When the (100) surface of ScAu3 (space group Pmmn) (9.6 Å film) is calculated with r²SCAN, the surface energy γ is 1.12 J/m².
When Na substituting for Sn in rutile O2Sn (space group #136) (with 25% sodium) is calculated with r²SCAN, the total spin moment per cell is 3 Bohr magnetons and the maximum site-projected spin moment is 0.785 Bohr magnetons.
When the (110) surface of NbCu2Zn3 (space group P4/mmm) (6.0 Å film) is calculated with GAM (remark: doubtful), the DOS near EF (about ±0.2 eV) is 0.715 states/eV per atom.
We ran HSE on Cl substituting for Te (next to 2 Cd and 2 Mg) in tetragonal ordered Mg0.75Cd0.25Te (space group #115) (substituted fraction x = 1/16) and found that its calculated maximum gap around the Fermi energy is 2.121 eV and its calculated E_gap (HOMO-LUMO) is 0.000 eV. Experiment gives Mg0.75Cd0.25Te (alloy, F-43m) a band gap of 2.8 eV (film).
When the orthorhombic AsCoS (010) surface (space group #31) (slab thickness = 9.1 Å) is calculated with PBEsol+DMFT, the largest screened d-shell local moment in the paramagnetic phase is 0.319 Bohr magnetons, the highest instantaneous on-site magnetic moment of the d electrons is 1.427 Bohr magnetons and the ratio of the quasiparticle effective mass to the band mass is 1.437.
We ran r²SCAN on the cubic AlNi2Ti (110) surface (space group #225) (slab thickness = 8.2 Å) and found that its surface energy γ is 1.99 J/m².
We ran GGA-PBEsol on the monoclinic ordered CdSe0.5Te0.5 (010) surface (space group #8) (slab thickness = 11.1 Å) and found that its CBM depth below vacuum is 4.15 eV.
We ran r²SCAN on a neutral N interstitial in orthorhombic MoN2Nb (space group #51) (32-atom simulation cell, with respect to the elemental phases) and found that its formation energy is 2.57 eV.
We ran r²SCAN on the orthorhombic Al6CoRh2Ru3 (001) surface (space group #71) (slab thickness = 12.5 Å) and found that its work function Φ is 4.77 eV.
We ran r²SCAN on orthorhombic AgCa2N (space group #63) and found that its calculated bandgap energy is 0.00 eV.
We ran r2SCAN+rVV10 on Ti8FeCo7 (space group Cmmm) (middle pair) and found that its DOS near EF (about ±0.4 eV) is 0.571 states/eV per atom, its near-EF spin polarization is 61.11 %, its total spin moment per cell is 12.38 Bohr magnetons and its maximum site-projected spin moment is 1.429 Bohr magnetons.
When MgTl2Cl4 (space group C2/m) is calculated with PET-MAD-S 1.6 (machine-learned potential) (remark: without LO-TO splitting), the highest-frequency Γ mode without LO–TO splitting is 280 cm⁻¹.
We ran GGA-PBEsol on LaIr2SiGe (space group I212121) and found that its DOS near EF (about ±0.4 eV) is 0.536 states/eV per atom and its ΔH_mix relative to LaIr2Ge2 (P4/nmm) and LaIr2Si2 (P4/nmm) is 3.020 meV per atom.
We ran HSE on L12 Ni3Si and found that its DOS near EF (about ±0.4 eV) is 0.411 states/eV per atom.
When the rhombohedral AuInPd (11-20) surface (space group #166) (slab thickness = 8.8 Å) is calculated with MS-B86bl (remark: doubtful: it includes the strain energy of another functional's geometry), the surface energy γ is 0.71 J/m².
When the rhombohedral BaLa2Pt (11-20) surface (space group #166) (slab thickness = 6.3 Å) is calculated with GGA-PBEsol, the work function Φ is 2.79 eV.